* GaAl2BN4 in Cm, no. 8: DFT-r2SCAN calculated min. direct gap 3.545 eV
* LaYSc2O6 in R3, no. 146: RPBE calculated energy gap 4.0 eV
* Ag5Cl3Br2 in Immm, no. 71: PBE+rVV10L+U conduction-band effective mass 0.23 m0
* Nb2W2CN in P4mm, no. 99: DFT-PBE (remark: doubtful: it includes the strain energy of another functional's geometry) heat of formation -0.5 eV per atom
* Pt2RuNiSi4 in Pm, no. 6: MACE-MPA-0 (machine-learned potential) lowest optical-branch frequency at the BZ center (negative for an imaginary mode) 71.50 cm^-1
* NaAgO in F-43m, no. 216, (001) biaxial strain, ε = +2%: DFT-PBEsol mass density 5.437 g cm⁻³, average nearest-neighbor distance 2.443 angstrom, shortest Na–neighbor distance in the first coordination shell 2.443 angstrom, d_max from Na to its first coordination shell 2.443 angstrom, strain component in the direction normal to (001) -1.018 %
* CoAu2InSb in P3m1, no. 156: DFT-PBE calculated energy gap 0.0 eV
* Pt3NiV2Si2 in Pm, no. 6: DFT-PBE volume per atom 14 A^3/atom
* Al3PAs2 in P3m1, no. 156: DFT (LDA) isotropic aggregate V_S 3.653 km/s, Debye temperature (elastic) 434.6 K
* ZrPCl in P-4m2, no. 115, pressurized to 0.5 GPa: DFT-HSE06 calculated energy gap 1.3 eV
* TaNbN2 in C2, no. 5, [100] axis strained by -3.6%, remaining dimensions unchanged: WC calculated min. direct gap 0.296 eV
* BaSrCaMgSi2O8 in P3m1, no. 156, under uniaxial strain of +1.5% in the [0001] direction: rigid-ion Morse (force field) strain energy E_s 1.872 meV atom⁻¹, uniaxial stress (tension positive) 2.979 GPa
* rock-salt SnAs in Fm-3m: DFT-PBE B_0 62 GPa
* tetragonal FeTe in P4/nmm, no. 129: rev-vdW-DF2 net magnetization 1.0 Bohr magnetons per atom
* Mg3CdCo2Te6 in Pm, no. 6: DFT-PBE average of the 4 shortest interatomic distances from the Co site 2.648 angstrom
* antiperovskite Ca3SbN: HSE06@PBE calculated min. direct gap 1.328 eV
* TaAl3 in Pm-3m: DFT-PBE mass density 6.804 g cm⁻³, average nearest-neighbor distance 2.827 angstrom, a 3.998 angstrom, average of the 12 shortest interatomic distances from the Al site 2.827 angstrom [experiment: TaAl3 (tetragonal, I4/mmm): density = 6.74 g/cm³ (theoretical density)]
* In6AsSb5 in P3m1, no. 156: PET-OMat-S (machine-learned potential) heat of formation -0.1 eV per atom
* CsCdF2I in Pmmm, no. 47: DFT-PBE calculated energy gap 2.2 eV
* Ta6CN2 in P312, no. 149: DFT-r2SCAN electronic density of states near the Fermi level (within about 0.4 eV) 0.287 states/eV per atom
* Ga2TeSe in Fmmm, no. 69, (001) biaxial strain, ε = -0.5%: DFT-PBE strain energy E_s 0.368 meV atom⁻¹, average in-plane stress (tensile positive) -0.345 GPa
* Ni4GeSi3 in R3, +2.4% uniaxial strain along [1-100]: MACE-MPA-0 (machine-learned potential) volume per atom 12 A^3/atom
* epsilon-TiH2, (001)-plane biaxial strain: +1.6%, cell clamped out of plane: DFT-r2SCAN (remark: without LO-TO splitting) top zone-centre optical mode 1377 cm^-1
* ScBa2TaO6 in Pmm2, no. 25: DFT-PBEsol calculated energy gap 1.2 eV [experiment: ScBa2TaO6 (Fm-3m): band gap = 4.66 eV (powder, diffuse reflectance)]